DFT results

Formula  Symmetry  Functional  Remark  Result  experiment
double perovskite Ba2YBiO6  Fm-3m  HSE06  -  calculated minimum direct energy gap 3.86 eV  -
Li2CO3  Cm  r²SCAN+rVV10  -  bulk elastic modulus 57 GPa  Li2CO3 (C2/c): bulk modulus 31.5 GPa (powder, high-pressure neutron diffraction)
Ba3Mn2Sb2F4  I4/mmm, #139  PBE  -  calculated density 5.44 g cm⁻³; atomization energy per atom 4.46 eV atom⁻¹  -
Na2BaSiO4  I-42m, #121  r²SCAN  -  calculated density 4.07 g cm⁻³; energy relative to the most stable decomposition products 32 meV per atom; atomization energy per atom 5.20 eV atom⁻¹  -
MgZr2I6  P-3m1, #164  r²SCAN+rVV10  the crystal is unstable  ΔE for release of solid I 1.47 eV per I atom  -
tetragonal molybdenum disilicide  -  the RPA on formation and cohesion (on PBEsol's orbitals)  -  random-phase-approximation (RPA) formation energy -0.46 eV atom⁻¹; RPA cohesive energy 5.49 eV atom⁻¹  formation enthalpy -132 kJ/mol (298 K, Knudsen effusion)
Mn5Ge2Si  Cmcm  r²SCAN  -  maximum local magnetic moment 3.38 Bohr magnetons; net magnetization 1.59 T; absolute DOS spin polarization at EF 20 %  -
cesium tellurite (Cs2TeO3)  P-3, #147  the RPA on formation and cohesion (on PBEsol's orbitals)  -  random-phase-approximation (RPA) formation energy -1.66 eV atom⁻¹; RPA cohesive energy 3.44 eV atom⁻¹  -